Simulation summary

ordered Ga0.25Al0.75N in P3m1, (0001) biaxial strain, ε = +1.5% by PBE0@PBE -> computed E_gap 5.2 eV; vs lab value: Ga0.25Al0.75N (alloy, wurtzite, P63mc): band gap = 5.25 eV (film, 300 K, deep-UV photoluminescence)
barium zirconium indium nitride Ba3Zr3In2N2 in P-4m2 by PBEsol -> E_form -0.4 eV atom⁻¹
orthorhombic tridymite (silica) in C2221 by MACE-MPA-0 (machine-learned potential) -> cell volume per atom 16 Å³/atom; vs lab value: volume = 15.08 Å³/atom (diffraction)
ordered Mg0.4Zn0.6O in Imm2, (001) biaxial strain, ε = -1% by MACE-MPA-0 (machine-learned potential) -> E_strained − E_unstrained 0.880 meV/atom, ⟨σ_∥⟩ (tension positive) -1.155 GPa
Hf2S in P63/mmc, at 8 GPa by PBE (remark: without LO-TO splitting) -> highest optical phonon frequency at Γ 342 cm-1
PtNi4 intermetallic in R-3m, +2% biaxial (0001) strain at constant perpendicular cell length by rVV10 -> DOS within ~0.2 eV of E_F 1.667 states/eV per atom, electron spin polarization in an energy window around E_F -77.19 %, maximum site-projected spin moment 0.762 μ_B
GaAl2BN4 in Pm by PET-MAD-S 1.6 (machine-learned potential) -> cell volume per atom 9 Å³/atom
hafnium zirconium oxide HfZr2O6 in I4/mmm, at 3 GPa by PBEsol -> a 3.558 Å, unit-cell parameter c 15.10 Å, density 7.937 g/cm³, average nearest-neighbour interatomic distance 2.176 Å, minimum first-shell distance around Zr 2.182 Å, distance from zirconium to the furthest atom in its first coordination sphere 2.184 Å
copper indium oxide (CuInO2) in R3m by PBEsol -> cell volume per atom 13 Å³/atom; vs lab value: CuInO2 (R-3m): volume = 13.60 Å³/atom (diffraction)
ordered InP0.5As0.5 in F-43m by PET-OMat-S+D3(BJ) (machine-learned potential) -> cell volume per atom 27 Å³/atom
ordered Hf0.25Zr0.75SiSe in I4mm by r2SCAN -> E_form -1.2 eV atom⁻¹
SbAlNP in R3m by LDA -> frequency of the lowest Γ-point optical mode (negative values denote imaginary frequencies) 114.4 cm-1
chromium molybdenum nitride CrMoN2 in P-3m1, in the unit cell of NbMoN2 by PBEsol -> average nearest-neighbour interatomic distance 2.158 Å, mean Cr-site bond distance (CN = 6) 2.130 Å
Fe3Cu4In intermetallic in Pmmm, in the unit cell of Fe3Rh4In by r2SCAN -> N(E_F) 0.592 states/eV per atom, electron spin polarization in an energy window around E_F -52.59 %, maximum site-projected spin moment 3.183 μ_B
titanium zirconium molybdenum silicide Ti2ZrMoSi4 in Pm, uniaxially strained by +3.6% along [100] by PBE -> computed E_gap 0.0 eV
SnO, sheet by PBE (remark: without LO-TO splitting) -> highest optical phonon frequency at Γ 505 cm-1
Ca3AsI3 perovskite by PBEsol -> frequency of the lowest Γ-point optical mode (negative values denote imaginary frequencies) 22.96 cm-1, n_e − n_o 0.000
antifluorite beryllium carbide, uniaxially strained by -2.25% along [111] by WC -> harmonic average of the effective mass of holes over crystal directions 0.311 m_e
Al6N5P in P-6m2 by LDA -> harmonic average of the effective mass of holes over crystal directions 1.541 m_e
neodymium nickel oxide Nd2NiO4 in Fmmm, at 5 GPa by PBEsol -> cell volume per atom 12 Å³/atom; vs lab value: Nd2NiO4 (Cmce) at ambient pressure: volume = 13.04 Å³/atom (diffraction)
ZrNbCN in P4/mmm by PBE -> DOS within ~0.2 eV of E_F 0.369 states/eV per atom, ⟨v_F⟩ 7.712 10⁵ m/s
Ga8P7Sb in Cm by WC -> harmonic average of the effective mass of holes over crystal directions 0.178 m_e
hafnium tin oxide Hf2SnO6 in Immm by PBE -> E_form -2.7 eV atom⁻¹
Ca2Cd2SbAsI2 in Fmm2, +3.6% [001]/[100] shear strain by PBE0@PBE -> computed min. direct gap 2.639 eV